antifluorite Li2S in Fm-3m, at 15 GPa | PET-OMAD-S (machine-learned potential) | volume per atom 11.9 Å³/atom [lab value: Li2S (Fm-3m) at ambient pressure: volume 15.62 Å³/atom (diffraction)]
K4ZnAs2 in R-3m | PET-OMAD-S (machine-learned potential) | volume per atom 35.5 Å³/atom [lab value: volume 36.67 Å³/atom (293 K, diffraction)]